Calculated properties

1. orthorhombic PbCl₂: r2SCAN meta-GGA volume per atom 26.6 Å3/atom [measured: volume 25.91 Å³/atom (diffraction)]
2. ordered AlSe₀.₅S₀.₅ (space group P6̄m2): PBE+D3 bulk modulus B 33 GPa
3. ZnGeN₂ (space group R3m): HSE06 hybrid DFT computed energy band gap 0.30 eV [measured: ZnGeN2 (Pna21): band gap 3.2 eV]
4. CaAl2Si2-type BaCd₂As₂: DFT (PBE) shear modulus (VRH average) 25.99 GPa, Young's modulus (Voigt–Reuss–Hill average) 65.30 GPa, c11 85.43 GPa, c12 25.74 GPa, c13 25.62 GPa, c33 77.20 GPa
5. K₂NiO₂ (space group I4/mmm), -3.6% equibiaxial strain in (001), other strain components zero: DFT (PBEsol) minimum optical phonon frequency ω_min at the Γ point (imaginary modes negative) 88.63 cm^-1
6. In₂MnSnTe₄ (space group I4̄2m), (001) biaxial strain, ε = -0.8%: DFT-LDA computed energy band gap 0.00 eV
7. scheelite-type KRuO₄: DFT (PBE) net spin moment 0.17 Bohr magnetons per atom
8. PbO, 2D slab, in the unit cell of SnO: HSE03 computed energy band gap 3.84 eV
9. ZnCr₂Se₄ (space group Fd3̄m): HSEsol computed energy band gap 1.07 eV [measured: optical gap 1.28 eV (at room temperature, by optical measurement, on a single crystal)]
10. Be₂YNbSi₂ (space group P3̄m1): r2SCAN meta-GGA (remark: doubtful: it includes the strain energy of another functional's geometry) heat of formation -0.58 eV/atom
11. ordered Ge₀.₂₅Si₀.₇₅O₂ (space group C2/m), +1.5% equibiaxial strain in (100), other strain components zero: DFT (PBEsol) computed energy band gap 3.41 eV
12. 6H-CdI2 (space group P-3m1), -3% biaxial strain in the (0001) plane: HSE06@PBE computed direct gap E_g,dir 3.064 eV [measured: CdI2 (P63mc): smallest direct gap 3.8 eV (at an unstated temperature, by optical reflectivity, on a single crystal)]
13. Pb₈SnSiGe₂ (space group I4/mmm): PET-OMat-S (machine-learned potential) bulk modulus B 39 GPa
14. Cs₂BaTiS₄ (space group P3̄m1): RPBE electronic density of states near the Fermi level (within about 0.2 eV) 0.759 states/eV per atom, spin polarization near E_F 28.63 %, max. atomic spin moment m_s 0.764 μ_B
15. CdSiMoO₆ (space group P312), +2.4% [11̄00] uniaxial strain: HSE06@PBE computed energy band gap 3.54 eV
16. Ga₂PN (space group P4̄m2), under an applied pressure of 4 GPa: MACE-MPA-0 (machine-learned potential) volume per atom 15.3 Å3/atom
17. Ge₃Si₁₁ (space group R3m), +1% [0001] uniaxial strain: GFN1-xTB (tight binding) volume per atom 22.5 Å3/atom
18. ordered Si₀.₅Sn₀.₅ (space group R3m), (0001) biaxial strain, ε = -1%: DFT (PBEsol) electronic density of states near the Fermi level (within about 0.2 eV) 0.145 states/eV per atom, mean in-plane stress σ_∥ (positive = tensile) -1.236 GPa
19. Hf3Si3N8 (space group R3): DFT-LDA computed direct gap E_g,dir 2.671 eV
20. GeSi6C7 (space group R3m), at 3 GPa: GFN1-xTB (tight binding) volume per atom 12.2 Å3/atom
21. ScInN2 (space group P4/mmm): GW (G₀W₀@PBE) computed energy band gap 1.18 eV
22. L12 Pt₃Ge: DFT (PBEsol) electronic density of states near the Fermi level (within about 0.2 eV) 0.385 states/eV per atom, average v_F 3.235 10⁵ m/s, shear modulus (VRH average) 56.01 GPa, Young's modulus (Voigt–Reuss–Hill average) 155.9 GPa, c11 299.8 GPa, c12 210.3 GPa
23. SrCaC₂O₆ (space group Pmc2₁), (001) biaxial strain, ε = +2.25%: r2SCAN meta-GGA lattice constant a 5.382 Å, lattice constant b 6.551 Å, lattice constant c 7.153 Å, ρ_calc 3.262 g cm⁻³, average nearest-neighbor distance ⟨d_NN⟩ 1.523 Å, shortest bond length from Sr to its first coordination sphere 2.546 Å [measured: SrCaC2O6 (Pmc21): a = 5.214, b = 6.43, c = 7.301 Å (diffraction, on the paper's own axes)]
24. Si₃CSn₂ (space group P3m1): PET-OMat-S (machine-learned potential) bulk modulus B 74 GPa